First-principles data

- AlPGeS (P3m1): r²SCAN+rVV10 V/N 21.9 Å3/atom
- Os₃Nb (Pm3̄m): N12 V/N 14.6 Å3/atom
- Ag₃CuBr₄Cl₄ (C2/m): rVV10 V/N 25.9 Å3/atom
- Mg4AuCu (I422): r2SCAN meta-GGA V/N 18.9 Å3/atom
- CaPb3Se4 (Cmmm): r2SCAN meta-GGA V/N 28.8 Å3/atom
- La₂SeO₅ (Aem2): PET-OMAD-S (machine-learned potential) V/N 17.3 Å3/atom
- Ag₂BaBr₈ (I422), +2% strain applied along the [110] axis: DFT (PBEsol) V/N 31.4 Å3/atom
- Be₄CsP₃ (P4/mmm): DFT (PBEsol) V/N 16.5 Å3/atom
- BiInTi₆ (P6̄m2): HSE03 V/N 18.1 Å3/atom
- BiInTe₂ (C2/m): MACE-MPA-0 (machine-learned potential) V/N 38.5 Å3/atom
- Bi₄P₂S₃ (P3̄m1): PET-MAD-S 1.6+D3(BJ) (machine-learned potential) V/N 25.2 Å3/atom
- Zn₂MgO₃ (P3m1): DFT (PBEsol) V/N 11.9 Å3/atom
- Rb₄HCl₃ (Pm3̄m): PET-OMAD-S (machine-learned potential) V/N 33.8 Å3/atom
- Sc₂La₆SO (Fm3̄m): DFT (PBEsol) V/N 29.0 Å3/atom
- AuAgSr₂PSb (Cm): rev-vdW-DF2 V/N 26.2 Å3/atom
- ordered In₁.₅Al₀.₅S₃ (R3): HSE12s+SOC V/N 20.6 Å3/atom
- AlCdIr₂ (P4/mmm): HSE03 V/N 14.9 Å3/atom
- IrB (P6₃/mmc): rSCAN V/N 10.5 Å3/atom
- ordered InAs₀.₈Sb₀.₂ (R3m): r2SCAN meta-GGA V/N 29.8 Å3/atom
- ZnNi₂V (P4/mmm): DFT-LDA V/N 11.0 Å3/atom
- TiSrO₃ (R3̄): r²SCAN+D3(BJ)-ATM V/N 13.1 Å3/atom; vs observed: TiSrO3 (Pm-3m): volume = 11.91 Å³/atom (diffraction)
- WRh (Pmma): HSE06 hybrid DFT V/N 14.4 Å3/atom
- ZnFe₂Ti₃ (P4/mmm): HSEsol V/N 13.1 Å3/atom
- PbGa₂MgN₄ (I4̄2m): r2SCAN meta-GGA V/N 13.1 Å3/atom
- MnO (Cmc2₁), -1% isotropic strain within the (001) plane: LDA+U V/N 12.6 Å3/atom; vs observed: unstrained MnO (Fm-3m): volume = 10.97 Å³/atom (diffraction)
- Nb₂Ta₂Zr (C2/m): DFT (PBEsol) V/N 18.3 Å3/atom
- ScHfB₄ (P6/mmm), (2,2) superlattice: PET-OMAD-S (machine-learned potential) V/N 9.8 Å3/atom
- Zn₃Rh₂Ni (P4/mmm): WC V/N 12.6 Å3/atom
- BAl₃N₃P (Amm2): AM05 V/N 11.2 Å3/atom
- Ag₈B₃C (Pm3̄m): DFT (PBEsol) V/N 14.1 Å3/atom
- CuBa₂ (I4/mmm): HSE06 hybrid DFT V/N 41.8 Å3/atom
- cubic perovskite FeBaO₃: HISS V/N 12.2 Å3/atom; vs observed: FeBaO3 (R3m): volume = 13.08 Å³/atom (293 K, diffraction)